Benchmark for BeF2 (I-43m)

Volume
- experiment: 17.24 Å³/atom (diffraction)
- calculated, r2SCAN: 16 Å³/atom
- calculated, r²SCAN+rVV10: 15.27 Å³/atom
- calculated, PBE: 17 Å³/atom